Simulation summary

## CsRbHfCl<sub>4</sub>Br<sub>2</sub> (I-4m2)
DFT-PBEsol results
mean atomic volume: 31.3 Å^3/atom

## half-Heusler YNiSb, (001)-plane biaxial strain: -1.2%
PET-MAD-S 1.6+D3(BJ) (machine-learned potential) results
mean atomic volume: 20.4 Å^3/atom
observed: unstrained YNiSb (F-43m): volume = 20.96 Å³/atom (diffraction)

## Ba<sub>4</sub>LiAg<sub>3</sub>P<sub>4</sub> (Imm2)
MACE-MPA-0 (machine-learned potential) results
mean atomic volume: 26.1 Å^3/atom

## TaPd<sub>2</sub> (Immm)
PET-OMAD-S (machine-learned potential) results
mean atomic volume: 15.3 Å^3/atom
observed: volume = 15.36 Å³/atom (diffraction)

## BaIrNiCu (R3m)
DFT-HSE06 results
mean atomic volume: 20.9 Å^3/atom

## FrLuTe<sub>2</sub> (P6<sub>3</sub>/mmc)
SCAN results
mean atomic volume: 38.8 Å^3/atom

## monoclinic ordered In0.25Al0.25Ga0.5P0.25Sb0.75 (Cm)
DFT-r2SCAN results
mean atomic volume: 28.1 Å^3/atom

## Co5Ni (P4/mmm)
PET-OMat-S (machine-learned potential) results
mean atomic volume: 10.8 Å^3/atom

## Nb3CN2 (I4/mmm)
PET-OMAD-S (machine-learned potential) results
mean atomic volume: 10.8 Å^3/atom

## r-BN (R3m), at 3 GPa
r2SCAN+rVV10 results
mean atomic volume: 8.2 Å^3/atom
observed: BN (F-43m) at ambient pressure: volume = 5.91 Å³/atom (diffraction)

## HgIn<sub>4</sub>P<sub>4</sub>S (R3m)
DFT-PBEsol results
mean atomic volume: 25.4 Å^3/atom

## Janus SnSSe (P3m1), +1% uniaxial strain along [11-20]
DFT (LDA) results
mean atomic volume: 23.1 Å^3/atom

## GeS<sub>2</sub> (Fdd2), -1.6% [010] uniaxial strain
DFT-HSE06 results
mean atomic volume: 28.4 Å^3/atom
observed: unstrained GeS2 (Fdd2): volume = 24.82 Å³/atom (diffraction)

## BaSr<sub>3</sub>AsBiO (I4mm)
DFT-r2SCAN results
mean atomic volume: 31.0 Å^3/atom

## Li<sub>3</sub>NbO<sub>4</sub> (I4/mmm), at 6 GPa
PET-OMAD-S (machine-learned potential) results
mean atomic volume: 8.4 Å^3/atom
observed: Li3NbO4 (C2/m) at ambient pressure: volume = 9.39 Å³/atom (20 K, diffraction)

## RbBiO2 (C2/c)
DFT-PBEsol results
mean atomic volume: 21.0 Å^3/atom

## Pb<sub>3</sub>CdS<sub>2</sub>Se<sub>2</sub> (R3m)
SG4 results
mean atomic volume: 25.3 Å^3/atom

## MgCd<sub>2</sub>ZnTe<sub>4</sub> (R3m)
DFT-PBEsol results
mean atomic volume: 32.4 Å^3/atom

## Al<sub>4</sub>N<sub>2</sub>PAs (P-42m)
DFT (LDA) results
mean atomic volume: 14.8 Å^3/atom

## TiSiC<sub>2</sub> (R3m), (0001)-plane biaxial strain: +1%
DFT-HSE06 results
mean atomic volume: 11.8 Å^3/atom

## SiSSe (Cc)
PET-OMat-S (machine-learned potential) results
mean atomic volume: 25.6 Å^3/atom

## MgZn<sub>3</sub>S<sub>2</sub>Te<sub>2</sub> (R3m)
PET-OMAD-S+D3(BJ) (machine-learned potential) results
mean atomic volume: 23.6 Å^3/atom

## KNa2AsS4 (I-42m)
DFT-r2SCAN results
mean atomic volume: 26.0 Å^3/atom

## Ag<sub>4</sub>CaSb<sub>2</sub> (R-3m)
TM results
mean atomic volume: 21.4 Å^3/atom

## Li3N (Pm-3m), -1% uniaxial strain along [001]
WC results
mean atomic volume: 14.6 Å^3/atom
observed: unstrained Li3N (P6/mmm): volume = 11.36 Å³/atom (diffraction)

## KNaCdSe<sub>2</sub> (I-4m2)
DFT (LDA) results
mean atomic volume: 25.5 Å^3/atom

## Ga<sub>4</sub>NP<sub>2</sub>As (Cm), (001)-plane biaxial strain: +2.4%
DFT-PBEsol results
mean atomic volume: 18.7 Å^3/atom

## Rb2TiBr2Cl4 (I4/mmm)
PET-OMAD-S (machine-learned potential) results
mean atomic volume: 28.5 Å^3/atom

## TiMoPtNi (Pmmm)
HSEsol results
mean atomic volume: 13.6 Å^3/atom

## K<sub>2</sub>BrCl (Cmmm)
DFT-r2SCAN results
mean atomic volume: 48.3 Å^3/atom

## CsNa<sub>2</sub>P (Pmmn)
AM05 results
mean atomic volume: 31.9 Å^3/atom

## VRhSb (F-43m), at 7.5 GPa
DFT-r2SCAN results
mean atomic volume: 17.6 Å^3/atom